Calculated properties

the strontium magnesium iron oxide Sr₃MgFe₂O₉ (space group P-3m1) (under biaxial strain of -3% in the (0001) plane) was studied in LAK, where its total magnetic moment per atom equals 0.0 Bohr magnetons per atom.
ZnWSe4 (space group C2/c) was studied in r2SCAN+rVV10, where its N(E) within ~0.4 eV of E_F equals 0.230 states/eV per atom.
Within r²SCAN, the hafnium oxide HfO₂ (space group Pbcn) (uniaxial strain ε = +1.5% along [001]) is found to have a volume of 12 Å³ per atom. In the lab, unstrained HfO2 (P21/c) shows a volume of 11.53 Å³/atom (diffraction).
RbIBr₂ (space group R-3m) (uniaxial strain ε = +2.4% along [0001]) was studied in CHGNet 0.3.0+D3(BJ) (machine-learned potential), where its uniaxial stress (tension positive) equals 0.092 GPa.
Within HSE, Ru₂Ta₃CN₄ (space group P3m1) is found to have a calculated energy band gap of 0.0 eV.
Within MACE-MPA-0 (machine-learned potential), Zn₃Be₃SeTe₅ (space group P3m1) is found to have a B_0 of 56 GPa.
Fe₂PtAl₃ intermetallic (space group P4/mmm) (uniaxial strain ε = -2% along [100]) was studied in PET-OMat-S (machine-learned potential), where its strain energy E_s equals 2.333 meV per atom and its uniaxial stress (tension positive) equals -3.081 GPa.
the iron oxide FeO₄ (space group I-42m) (lattice parameters set to RuO₄ values) was studied in HSE06+D3 (remark: doubtful: two programs disagree under rev-vdW-DF2), where its calculated energy band gap equals 2.1 eV.
Mg₃Ni₂PdGa₃ intermetallic (space group P-6) was studied in r²SCAN, where its calculated energy band gap equals 0.0 eV.
Within PET-OMAD-S+D3(BJ) (machine-learned potential), the aluminum selenide Al₂Se₃ (space group Pna2₁) (uniaxial strain ε = -0.8% along [100]) is found to have a volume of 21 Å³ per atom. Experiment gives unstrained Al2Se3 (Cc) a volume of 24.63 Å³/atom (diffraction).
B2 YSb was studied in GGA-PBEsol, where its formation energy per atom equals -0.9 eV per atom. In the lab, YSb (NaCl type, Fm-3m) shows a formation enthalpy of -50 kcal/mol, or -1.08 eV/atom.
Within HSE, Hg₂BeSSe₂ (space group Cmc2₁) is found to have a calculated lowest direct band-gap energy E_dir of 1.306 eV and a hole eff. mass (directional harmonic avg.) of 0.249 m₀.
the strontium cadmium oxide Sr₃CdO₄ (space group Pm-3m) was studied in MACE-MPA-0 (machine-learned potential), where its B_0 equals 90 GPa.
Within MGGAC, BSe (space group P63/mmc) is found to have a N(E) within ~0.2 eV of E_F of 0.165 states/eV per atom and a mean Fermi velocity ⟨v_F⟩ of 11.75 10⁵ m/s.
Within SevenNet-0 (machine-learned potential), the ruthenium chromium antimonide RuCrSb₂ (space group Pmc2₁) (remark: without LO-TO splitting) is found to have a highest optical phonon frequency at Γ of 192 cm-1.
Within r2SCAN+D3(BJ), SeO₃ (space group P-42₁c) (at 2 GPa) is found to have a volume of 13 Å³ per atom. In the lab, SeO3 (P-421c) at ambient pressure shows a volume of 15.32 Å³/atom (diffraction).
Within SevenNet-l3i5 (machine-learned potential), the cadmium zinc oxide CdZn₄O₅ (space group Immm) (uniaxial strain ε = +1.5% along [010]) is found to have a volume of 11 Å³ per atom.
Within HSE, In₃Al₃P₂N₃Sb (space group Pmm2) (+1% (100) biaxial strain, out-of-plane dimension fixed) is found to have a N(E) within ~0.4 eV of E_F of 0.161 states/eV per atom.
Ti₃WRu₃Co intermetallic (space group P4mm) was studied in HSE, where its total magnetic moment per atom equals 0.2 Bohr magnetons per atom.
Within HSE, TaMoAuAl5 (space group Pmm2) (+1% biaxial strain in the (100) plane) is found to have a N(E) within ~0.2 eV of E_F of 0.223 states/eV per atom, a strain energy E_s of 2.103 meV per atom and a mean biaxial stress (tension positive) of 2.103 GPa.
the magnesium cadmium zinc telluride MgCd₂Zn₃Te₆ (space group Cm) was studied in GGA-PBEsol, where its formation energy per atom equals -0.4 eV per atom.
the tantalum platinum silicide TaPtSi (space group Pnma) (under biaxial strain of +0.75% in the (001) plane) was studied in HSE12, where its volume equals 15 Å³ per atom.
Sc₂Rh₄ZnPb intermetallic (space group R-3m) was studied in GGA-PBEsol, where its elastic constant C33 equals 277.0 GPa, its elastic constant C44 equals 66.45 GPa, its Poisson's ratio (Voigt–Reuss–Hill average) equals 0.311, its speed of sound (longitudinal, polycrystalline) equals 5.080 km s⁻¹, its aggregate shear-wave velocity V_S equals 2.659 km s⁻¹ and its Debye temperature from elastic wave velocities equals 354.2 K.
Fe2CoMn3Ni2 (space group R3m) (on the lattice of Fe2CoPd3Ni2) was studied in r²SCAN, where its N(E) within ~0.2 eV of E_F equals 0.766 states/eV per atom, its spin polarization ratio near the Fermi energy equals -59.81 % and its largest local magnetic moment (spin contribution) equals 3.758 μ_B.
Within MS1, RbMnCl3 (space group Pm-3m) is found to have a total magnetic moment per atom of 0.0 Bohr magnetons per atom.
Na₄TeO₅ (space group I4) (lattice parameters set to Ag₄TeO₅ values) was studied in HSE, where its calculated lowest direct band-gap energy E_dir equals 3.562 eV.
Within r²SCAN, the hafnium indium nitride Hf₂InN (space group P6₃/mmc) is found to have a formation energy per atom of -1.2 eV per atom.
Ba₂Ga₇Sn intermetallic (space group P-4m2) was studied in LDA, where its N(E) within ~0.2 eV of E_F equals 0.290 states/eV per atom.
Within SevenNet-l3i5 (machine-learned potential), Co2Zn2Ni3 (space group R3m) is found to have a volume of 12 Å³ per atom.
Pt₁₀SnPb intermetallic (space group Pmmm) was studied in PET-MAD-S 1.6 (machine-learned potential), where its formation energy per atom equals -0.2 eV per atom.
Within rev-vdW-DF2, PtN2O2 (space group R-3m) is found to have a min. optical phonon freq. at Γ (imag. as negative) of 57.22 cm-1, an energy at which optical absorption first reaches 10 per micrometre of 2.180 eV, a 589 nm reflectivity of 28.55 %, an index of refraction at 589 nm of 3.282, an extinction coefficient at 589 nm of 0.198 and an index of refraction at 193 nm of 1.456.
the cobalt platinum nickel silicide CoPtNiSi₃ (space group Pmm2) was studied in GGA-PBEsol, where its volume equals 13 Å³ per atom.